DFT results

| Formula | Symmetry | System | Functional | Theoretical electronic band gap [eV] | measured |
|---|---|---|---|---|---|
| SiSe2 | I-42d | - | PBE0@PBE | 4.09 | SiSe2 (phase not stated): band gap 2.4 eV |
| monoclinic AlB3N3P | Cm, No. 8 | -1.5% axial strain in the [001] direction | PBE+D3(BJ) | 0.00 | - |
| rhombohedral intermetallic PdAuAl4 | R-3m, No. 166 | 10 GPa | DFT-PBE | 0.00 | - |
| Mg3CdZn2O6 | P3m1 | -1% biaxial strain in the (0001) plane | DFT (LDA) | 0.67 | - |
| tetragonal intermetallic Ru3Co2Ni | P4/mmm, No. 123 | at the lattice parameters of Fe3Co2Ni | PW91 | 0.00 | - |
| WTi2ReS8 | P-6m2 | -0.8% biaxial strain in the (0001) plane | DFT-PBE | 0.00 | - |
| SiSn | P63mc | at 6 GPa | DFT-r2SCAN | 0.63 | - |
| Sn2ZrSe6 (tin zirconium selenide) | - | 2D slab | DFT-PBE | 0.35 | - |
| monoclinic NaGeI3 | P2_1/m, No. 11 | - | HSE06@PBE | 2.98 | - |
| orthorhombic Pb2AsTaO6 | Amm2, No. 38 | - | HSE06@PBE | 1.45 | - |
| orthorhombic Ni4SiGe3 | Pmn2_1, No. 31 | +1.5% axial strain in the [001] direction | DFT-PBEsol | 0.00 | - |
| cubic PbTiO3 | Pm-3m, No. 221 | 16 GPa | DFT-PBE | 1.56 | - |
| Ru2Ni | C2/m | - | DFT-PBE | 0.00 | - |
| tetragonal HfZr3O8 (hafnium zirconium oxide) | P-4m2, No. 115 | - | HSE06@PBE | 6.14 | - |
| In5GaTe2Se4 | - | 2D slab, biaxial in-plane strain ε = -3% | LAK | 1.70 | - |
| CdHgZnS3 | P3m1 | +2% biaxial strain in the (0001) plane | GW (G0W0@PBE) | 0.89 | - |
| tetragonal HfZrGe2O8 | I-4, No. 82 | biaxially strained by +0.75% in the (100) plane | DFT-PBE | 3.95 | - |
| cubic intermetallic YSn3 | Fm-3m, No. 225 | 3 GPa | r²SCAN+D3(BJ)+SOC | 0.00 | - |
| tetragonal YTaO4 (yttrium tantalum oxide) | P-4m2, No. 115 | 6 GPa | GW (G0W0@PBE) | 3.61 | YTaO4 (P2/c) at ambient pressure: band gap 5.1 eV (powder, absorption edge and luminescence excitation) |
| orthorhombic In2SeS | Pmn2_1, No. 31 | 4 GPa | HSE06@PBE | 0.77 | - |
| γ-GaSe | R3m, No. 160 | - | PBE+D3(BJ) | 0.80 | band gap 2.0 eV |
| orthorhombic intermetallic WMo | Pmmm, No. 47 | (100) in-plane biaxial strain of -4.5%, no out-of-plane cell relaxation | PW91 | 0.00 | - |
| Ge5SiN8 | I-4 | - | HSE06@PBE | 3.38 | - |
| tetragonal CeCrAsS | P4/nmm, No. 129 | - | HSE03 | 0.00 | - |
| tetragonal ScTaO4 (scandium tantalum oxide) | P-4m2, No. 115 | - | DFT-r2SCAN | 3.00 | - |
| tetragonal MgZnO2 (magnesium zinc oxide) | P4/mmm, No. 123 | -2.4% axial strain in the [110] direction | GW (G0W0@PBE) | 2.93 | MgZnO2 (alloy, P63mc): band gap 4.5 eV (film) |
| trigonal Ga3AlN4 (gallium aluminum nitride) | P3m1, No. 156 | (0001) in-plane biaxial strain of +1%, no out-of-plane cell relaxation | DFT-PBEsol | 2.46 | Ga3AlN4 (alloy, P63mc): band gap 3.95 eV (film, 106 nm, 300 K, spectroscopic ellipsometry) |
| trigonal GaBP2 | P3m1, No. 156 | biaxially strained by -0.8% in the (0001) plane | HSE06@PBE | 0.92 | - |
| orthorhombic Hg2Mg2SeSTe2 | Pmm2, No. 25 | - | HSE06+D3(BJ) | 1.33 | - |
| BPO4 | P1 | - | DFT-PBEsol | 5.45 | - |
| tetragonal Na3VO4 (sodium vanadium oxide) | I-42m, No. 121 | biaxially strained by +2.4% in the (001) plane | r²SCAN0 | 6.51 | - |
| orthorhombic Sn2HfSiO8 | Cmm2, No. 35 | - | HSEsol | 3.68 | - |